First-principles data

Experiment gives NdZn2 (Imma) a volume of 21.44 Å³/atom (diffraction). Calculations on NdZn2 (Imma) with r2SCAN meta-GGA yield a mean atomic volume of 21.1 Å³ per atom.